Calculated properties

formula & symmetry & system & functional & computed lowest direct bandgap [eV] & expt. \\
\hline
tetragonal BaO2 & I4/mmm & (001) surface, 6.9 Å film & HSE06@PBE & 4.187 & - \\
wurtzite InP & No. 186 & (10-10) face, slab thickness = 10.9 Å & HSE06@PBE & 1.536 & InP (P63mc): band gap 1.42 eV (nanostructure, 300 K, photoluminescence) \\
alpha-GeSe & - & freestanding sheet, 1L nanosheet & PW91 & 1.152 & GeSe (Pnma): smallest direct gap 1.52 eV (nanostructure, 4 layers, diffuse reflectance) \\
Zn5S3SeTe & Imm2 & (100) surface, 3.9 Å film & HSE06 & 2.775 & - \\
CuPt-ordered In$_{0.5}$Al$_{0.5}$P & - & (11-20) face, slab thickness = 8.0 Å & r2SCAN+D3(BJ) & 2.035 & In0.5Al0.5P (alloy, F-43m): smallest direct gap 2.69 eV (film, 5 K) \\
rock-salt SrO & Fm-3m & (001) surface, 12.8 Å film & PBEsol & 2.568 & bulk SrO (NaCl type, Fm-3m): smallest direct gap 5.79 eV (single crystal, 2 K, direct gap at X point) \\
ZnGeN$_2$ & No. 14 & - & HSE06@PBE & 3.017 & ZnGeN2 (orthorhombic, Pna21): band gap 3.3 eV \\
GaAl$_2$As$_3$ & No. 44 & (010) face, slab thickness = 12.1 Å & PBE+D4 & 1.617 & - \\
Pb$_7$S$_6$Se & No. 12 & (100) face, slab thickness = 8.6 Å & HSE06@PBE & 1.179 & - \\
Ge5SiP6 & Cm & sheet, 1 layer & HSE06@PBE & 2.537 & - \\
cuprite (Cu$_2$O) & - & (111) face, slab thickness = 7.3 Å & vdW-DF-C09 & 0.663 & bulk Cu2O (cuprite, Pn-3m): band gap 2.17 eV \\
InAlO$_3$ & No. 161 & - & HSE06 & 3.868 & - \\
ordered GeS$_{0.5}$Te$_{0.5}$ & No. 8 & (010) face, slab thickness = 8.1 Å & HSE06@PBE & 1.609 & - \\
LiGaS$_2$ & No. 33 & (100) face, slab thickness = 6.5 Å & PBE0@PBE & 4.335 & bulk LiGaS2 (orthorhombic Pna21): band gap 4.15 eV (single crystal, optical absorption) \\
K2AgTaS4 & Fddd & (010) surface, 6.8 Å film & LDA & 2.351 & - \\
ordered Hf$_{0.5}$Zr$_{0.5}$O$_2$ & No. 11 & - & HSE06 & 6.047 & - \\
2H-WSSe & No. 186 & freestanding sheet, 1L nanosheet & rev-vdW-DF2 & 1.823 & WSSe (alloy, P63/mmc): optical gap 1.77 eV (1 layer, micro-photoluminescence peak) \\
ordered Sb$_2$Se$_{1.5}$Te$_{1.5}$ & No. 31 & freestanding sheet, 1L nanosheet & HSE06@PBE & 0.784 & - \\
wurtzite BN & - & (11-20) face, slab thickness = 5.1 Å & LDA & 3.783 & BN (hexagonal (layered), P63/mmc): smallest direct gap 6.42 eV (film, 300 K, photocurrent excitation spectroscopy) \\
low quartz (SiO$_2$) & - & (0001) face, slab thickness = 7.3 Å & HSE06@PBE & 5.557 & bulk SiO2 (P42/mnm): optical gap 8.75 eV (single crystal, 290 K, optical absorption threshold) \\
ordered Cd$_{0.5}$Zn$_{0.5}$S & No. 160 & (11-20) face, slab thickness = 5.9 Å & PBEsol & 2.023 & - \\
ordered In$_{0.25}$Ga$_{0.5}$Al$_{0.25}$Sb & No. 156 & (11-20) face, slab thickness = 11.0 Å & LDA & 0.969 & - \\
ordered In$_{0.6}$Al$_{0.4}$As & No. 44 & (100) face, slab thickness = 6.3 Å & PBEsol & 0.633 & - \\
M'-YTaO4 & P2/c & (010) surface, 5.4 Å film & vdW-DF2 & 4.672 & bulk YTaO4 (C2/c): optical gap 5.0 eV (single crystal, absorption edge from Tauc plots of polarized transmittance) \\